First-principles data

1. tantalum(IV) selenide (space group Fmm2), +2% biaxial strain in the (010) plane: rVV10 electronic density of states near the Fermi level (within about 0.2 eV) 0.902 states/eV per atom, average vF 2.403 10⁵ m/s, E_strained − E_unstrained 10.69 meV per atom, mean in-plane normal stress in the tension-positive convention 3.558 GPa
2. WIrCoCu (space group F-43m), at 6 GPa: DFT-LDA electronic density of states near the Fermi level (within about 0.2 eV) 0.755 states/eV per atom, average vF 2.453 10⁵ m/s, spin polarisation near the Fermi level 18.85 %, maximum local spin moment 0.758 μB
3. Hf4PtPd (space group P4/mmm), +1.5% biaxial strain in the (001) plane: DFT-LDA electronic density of states near the Fermi level (within about 0.2 eV) 0.540 states/eV per atom
4. MgZnGe (space group P63/mmc): HSE electronic density of states near the Fermi level (within about 0.2 eV) 0.117 states/eV per atom
5. Mo4CuGeC2 (space group P-6m2), on the lattice of Mo4AuGeC2: HSE12s electronic density of states near the Fermi level (within about 0.2 eV) 0.404 states/eV per atom
6. NbW5Mo (space group Fmm2), +1.5% biaxial strain in the (001) plane: HSE electronic density of states near the Fermi level (within about 0.2 eV) 0.331 states/eV per atom, E_strained − E_unstrained 11.10 meV per atom, mean in-plane normal stress in the tension-positive convention 7.250 GPa
7. LaFeC2 (space group Cc): r²SCAN electronic density of states near the Fermi level (within about 0.2 eV) 0.395 states/eV per atom, spin polarisation near the Fermi level -28.53 %, maximum local spin moment 1.533 μB
8. Sn2Te2Se (space group Cmc2_1), -1.5% uniaxial strain along [100]: r²SCAN electronic density of states near the Fermi level (within about 0.2 eV) 0.457 states/eV per atom
9. RhPt8 (space group I4/mmm), +1.5% uniaxial strain along [001], other dimensions held: vdW-DF-cx electronic density of states near the Fermi level (within about 0.2 eV) 1.949 states/eV per atom
10. Ag2Al (space group Cmmm), +1% uniaxial strain along [010]: WC electronic density of states near the Fermi level (within about 0.2 eV) 0.256 states/eV per atom
11. Np2Rh2Sn (space group P4/mbm): GGA-PBEsol electronic density of states near the Fermi level (within about 0.2 eV) 2.686 states/eV per atom, spin polarisation near the Fermi level 78.13 %, maximum local spin moment 3.314 μB
12. B1 tantalum(IV) carbide, +1.6% uniaxial strain along [110]: DFT-LDA electronic density of states near the Fermi level (within about 0.2 eV) 0.317 states/eV per atom, average vF 9.399 10⁵ m/s
13. BaMg2Au2 (space group I4/mmm), +1.5% uniaxial strain along [001]: v2-sregTM electronic density of states near the Fermi level (within about 0.2 eV) 0.458 states/eV per atom
14. Co4Pt3Mn2 (space group C2/m): optPBE-vdW electronic density of states near the Fermi level (within about 0.2 eV) 1.362 states/eV per atom, spin polarisation near the Fermi level -12.32 %, maximum local spin moment 2.999 μB
15. Ta2Si3 (space group C2/m): BEEF-vdW electronic density of states near the Fermi level (within about 0.2 eV) 0.224 states/eV per atom
16. dicobalt boride (space group I4/mcm): DFT-LDA electronic density of states near the Fermi level (within about 0.2 eV) 1.076 states/eV per atom, spin polarisation near the Fermi level -46.94 %, maximum local spin moment 0.791 μB, magnetocrystalline anisotropy energy E_MCA (positive favors an easy axis) -0.010 meV per atom, MCA energy density (+ easy axis, − easy plane) -0.192 MJ/m³, μ_orb of the most magnetic element 0.027 μB [measured: ordered moment 0.8 μB (tetragonal CuAl2-type, for Co)]
17. ReNi2Pd2Cu3 (space group P4mm): r2SCAN-L electronic density of states near the Fermi level (within about 0.2 eV) 0.608 states/eV per atom, spin polarisation near the Fermi level 13.90 %, maximum local spin moment 1.049 μB
18. TaRuFe2 (space group P4/mmm): PBEsol+SOC electronic density of states near the Fermi level (within about 0.2 eV) 1.110 states/eV per atom, maximum local spin moment 1.255 μB, maximum on-site orbital magnetic moment (absolute value) 0.050 μB
19. NiPd4In (space group Cmmm): r²SCAN electronic density of states near the Fermi level (within about 0.2 eV) 0.656 states/eV per atom, spin polarisation near the Fermi level -45.97 %, maximum local spin moment 0.855 μB
20. Mo3Co3Pt2 (space group Pmm2): r²SCAN electronic density of states near the Fermi level (within about 0.2 eV) 0.809 states/eV per atom, spin polarisation near the Fermi level -25.40 %, maximum local spin moment 2.046 μB
21. AgAuCu3In (space group P3m1): GGA-PBEsol electronic density of states near the Fermi level (within about 0.2 eV) 0.287 states/eV per atom
22. CaSc2FeS6 (space group R-3): r²SCAN (remark: doubtful) electronic density of states near the Fermi level (within about 0.2 eV) 0.609 states/eV per atom, spin polarisation near the Fermi level 23.54 %, maximum local spin moment 2.786 μB
23. FeMn3Ni3 (space group R3m): r²SCAN electronic density of states near the Fermi level (within about 0.2 eV) 1.462 states/eV per atom
24. Hf2V3Rh (space group R-3m): r2SCAN+SOC electronic density of states near the Fermi level (within about 0.2 eV) 0.576 states/eV per atom